Computed values

According to GW (G0W0 from PBE), LiF2H (R-3m) has a calculated E_g of 12.69 eV.
At the r²SCAN level, ordered ScMn2Si0.5Ge0.5C (Amm2) shows a mean atomic volume of 13.1 Å³/atom.
According to MACE-MPA-0 (machine-learned potential), Sn2Ge3C (P3m1) has an elastic stiffness constant C44 of 21.30 GPa, a Poisson's ratio (Voigt–Reuss–Hill average) of 0.336, a H_V (empirical estimate) of 3.450 GPa, a polycrystalline longitudinal sound velocity of 4.023 km/s, a transverse acoustic velocity v_T in polycrystalline form of 2.002 km/s and a Debye temperature from elastic constants of 236.2 K.
According to PET-OMAD-S (machine-learned potential), ZnHg2Sb2 (P3m1) (+1% isotropic strain within the (0001) plane) has an E(ε) − E(0) of 0.944 meV per atom and an average in-plane stress (tensile positive) of 0.605 GPa.
According to RPA@r2SCAN, AuSn (R-3m) (remark: doubtful: it includes the strain energy of another functional's geometry) has a formation energy from the elements of -0.07 eV per atom. When AuSn (P63/mmc) is measured, the formation enthalpy is -0.158 eV per atom (at 273 K, by metal solution calorimetry).
According to MACE-MPA-0 (machine-learned potential), Co2Ca2SiN (Immm) (-0.5% isotropic strain within the (010) plane) has an E(ε) − E(0) of 0.351 meV per atom and an average in-plane stress (tensile positive) of -0.709 GPa.
According to r²SCAN, Cu3I2ClBr6 (C2/m) has a calculated E_g of 0.00 eV.
At the r²SCAN level, Al3Ti3Co2 (P4/mmm) (remark: without LO-TO splitting) shows a highest Γ-point phonon frequency of 353 cm^-1.
At the MACE-MPA-0 (machine-learned potential) level, AuAg3Ti3 (Amm2) shows a G_Hill of 37.01 GPa, a Young's modulus (Voigt–Reuss–Hill average) of 100.6 GPa, a relative energy vs. the Cmcm ordering with 56% heteroatomic pairs of -1.717 meV per atom, a Poisson's ratio (Voigt–Reuss–Hill average) of 0.360, a polycrystalline longitudinal sound velocity of 4.297 km/s and a transverse acoustic velocity v_T in polycrystalline form of 2.012 km/s.
At the r²SCAN level, BeAs2 (P21/c) (at a pressure of 5 GPa) shows a harmonic average of the effective mass of holes over crystal directions of 0.309 m_e.
At the BEEF-vdW level, Al2NbZr3C2 (P3m1) shows a mean atomic volume of 16.6 Å³/atom.
At the BEEF-vdW level, Sr2PdGa3 (P63/mmc) shows a formation energy from the elements of -0.53 eV per atom.